First-principles data

| Formula | Symmetry | Functional | Volume [Å³ per atom] | measured |
|---|---|---|---|---|
| LaPt<sub>3</sub>Al<sub>2</sub> | #191 | PBEsol | 17.9 | - |
| In4NAs3 | Cm | r2SCAN+D4 | 24.5 | - |
| Ba2HfS4 | I4/mmm | LDA | 26.1 | - |
| ordered Si<sub>0.5</sub>Sn<sub>0.5</sub> | #187 | PBEsol | 26.8 | - |
| PbGeO<sub>4</sub> | #113 | r2SCAN | 11.5 | - |
| KCdSbBr<sub>3</sub>Cl<sub>3</sub> | #1 | PET-OMAD-S (machine-learned potential) | 32.5 | - |
| ordered Mg<sub>0.75</sub>Hg<sub>0.25</sub>S | #65 | LDA | 18.1 | - |
| Pb<sub>3</sub>MgSnS<sub>5</sub> | #160 | PET-OMat-S (machine-learned potential) | 24.7 | - |
| SnGeSc2S5 | R3m | optB88-vdW | 23.0 | - |
| Ca<sub>4</sub>Zn<sub>4</sub>S<sub>5</sub>Se<sub>3</sub> | #156 | PBEsol | 25.4 | - |
| Cs<sub>2</sub>SiAsP | #46 | PBEsol | 33.4 | - |
| TaNi<sub>3</sub> | #194 | optB88-vdW | 12.3 | TaNi3 (Pmmn): volume 12.34 Å³/atom (diffraction) |
| Ga<sub>2</sub>SbS<sub>4</sub> | #87 | HSE06 | 24.3 | - |
| RbCdIrBr<sub>6</sub> | #149 | PBEsol | 34.0 | - |
| MgGa<sub>2</sub>Se<sub>4</sub> | #111 | PET-OMat-S (machine-learned potential) | 26.2 | - |
| ordered Cd<sub>0.75</sub>Zn<sub>0.25</sub>Te | #160 | Stillinger-Weber (force field) | 32.4 | - |
| YMgRh2Ge2 | P-3m1 | r2SCAN | 17.4 | - |
| K<sub>2</sub>InLiTeSe | #24 | HSE06 | 32.3 | - |
| WIr<sub>3</sub> | #221 | MS-B86bl | 14.3 | WIr3 (P63/mmc): volume 14.35 Å³/atom (diffraction) |
| HfCuGa | #71 | PET-OMAD-S (machine-learned potential) | 15.8 | - |
| CoAl<sub>3</sub> | #194 | r2SCAN | 13.8 | - |
| SrAg<sub>2</sub>PbS<sub>4</sub> | #121 | r2SCAN | 23.7 | - |
| In<sub>3</sub>Ga<sub>4</sub>SbAs<sub>6</sub> | #8 | SevenNet-l3i5 (machine-learned potential) | 27.1 | - |
| Au<sub>6</sub>Cu | #123 | LDA | 17.4 | - |